DFT results

La2ScIr4Ga3 (space group C222), substitutional Ru impurity at the Ir site (site 3 of 3), 1 in 12; r2SCAN; average DOS within approximately ±0.4 eV of the Fermi level: 0.520 states/eV per atom
damiaoite (PtIn2), substitutional Ta impurity at the In site, 3.12% Ta; r2SCAN; lattice parameter along the a axis: 6.397 angstrom; average distance from the dopant site to its 4 nearest neighbors: 2.603 angstrom; relative variation of the volume per atom: -0.315 %
BaCuSO (space group Pmmm); r2SCAN; bulk modulus B: 72 GPa
Sr9In3O2 (space group P-3m1), neutral native In interstitial, 28-atom cell; HSE06; average DOS within approximately ±0.4 eV of the Fermi level: 0.690 states/eV per atom
BaAgSb, thin (100)-oriented layer, about 7 Å thick (on the ordered crystal's own axes), with Li for the outermost Ag; r2SCAN; average DOS within approximately ±0.2 eV of the Fermi level: 0.425 states/eV per atom
RbKSc2As2O (space group I4mm); PBEsol; volume: 23.3 A^3/atom
ZrNbMn2 (space group P4/mmm); LDA; average DOS within approximately ±0.2 eV of the Fermi level: 0.912 states/eV per atom; Fermi-surface average of vF: 3.481 10⁵ m/s; maximum atom-resolved spin moment: 0.000 Bohr magnetons
NiAl5 (space group I4/mcm); PBEsol; average DOS within approximately ±0.4 eV of the Fermi level: 0.289 states/eV per atom
TaMoSe2Te2 (space group P3m1), substitutional Br impurity at the Te site (site 1 of 4), 1 in 12; r²SCAN+rVV10; average DOS within approximately ±0.4 eV of the Fermi level: 0.462 states/eV per atom; spin polarization near the Fermi level: -7.78 %
La4Pt3Cu (space group Pmm2), substitutional Pd impurity at the Pt site (site 3 of 3), 1 in 12; WC (remark: doubtful: it includes the strain energy of another functional's geometry); substitutional energy: 0.67 eV
AlB3P2As2(11-20) slab (space group P3m1), 6.7 Å film; vdW-DF; conduction band minimum below the vacuum level: 4.26 eV
Al2BAs3 (space group I-4m2), neutral As-on-B antisite defect, 30-atom cell, from the pure elements; PBEsol; formation enthalpy: -0.18 eV
ordered Pb3SnTe2.5S1.5 (space group Cm); HSE06; calculated energy band gap: 0.64 eV
Sb4O7 (space group P-1); r2SCAN; harmonic average of the effective mass of holes over crystal directions: 1.698 m0; median photon energy of the optical transitions: 6.852 eV
ordered Mg0.5Zn0.5SiP2 (space group I-4), substitutional Se impurity at the P site, 1 in 16; r2SCAN; substitutional energy: 0.77 eV
BiTaO4 (space group P-1), substitutional Li impurity at the Bi site (site 2 of 2), 1 in 4; PBEsol; calculated largest gap near EF: 2.242 eV; calculated electronic gap between occupied and empty levels: 0.512 eV [expt.: undoped BiTaO4 (P-1): band gap = 3.06 eV (powder, UV-vis diffuse reflectance)]
LaNiGe (space group P6_3/mmc); PET-OMat-S (machine-learned potential) (remark: without LO-TO splitting); highest phonon wavenumber at q = 0 (without LO–TO splitting): 230 cm^-1
NbVO5 (space group Pnma), substitutional Ge impurity at the Nb site, 1 in 4; r2SCAN; lattice parameter along the a axis: 11.78 angstrom; cell parameter along the b axis: 5.486 angstrom; unit-cell parameter c: 6.886 angstrom; average distance from the dopant site to its 6 nearest neighbors: 1.867 angstrom; relative variation of the volume per atom: -3.622 %
CoAsS (space group Pmn2_1); r2SCAN; volume: 14.7 A^3/atom [expt.: CoAsS (Pca21): volume = 14.49 Å³/atom (diffraction)]
Co3GaAl2In (space group C2/m); OFR2; average DOS within approximately ±0.4 eV of the Fermi level: 0.487 states/eV per atom; spin polarization near the Fermi level: 12.97 %; maximum atom-resolved spin moment: 0.379 Bohr magnetons
CaCu11Si (space group P-1), neutral Cu vacancy (next to 8 Cu and 2 Si), 26-atom cell, from the pure elements; LDA (remark: doubtful: it includes the strain energy of another functional's geometry); formation enthalpy: 1.49 eV
V2PdAuS4 (space group P-3m1), substitutional In impurity at the vanadium site, 1 in 8; LDA (remark: doubtful: it includes the strain energy of another functional's geometry); substitutional energy: 5.83 eV
TiAl2 (space group Cmmm), Mn substituting for Al (site 1 of 3), 1 in 24; HSE06 (remark: doubtful); M_tot per cell: 3.315 Bohr magnetons
NaCuZrS3 (space group Cmcm), substitutional Mn impurity at the Cu site, 1 in 6; PBEsol; M_tot per cell: 4 Bohr magnetons; maximum atom-resolved spin moment: 3.221 Bohr magnetons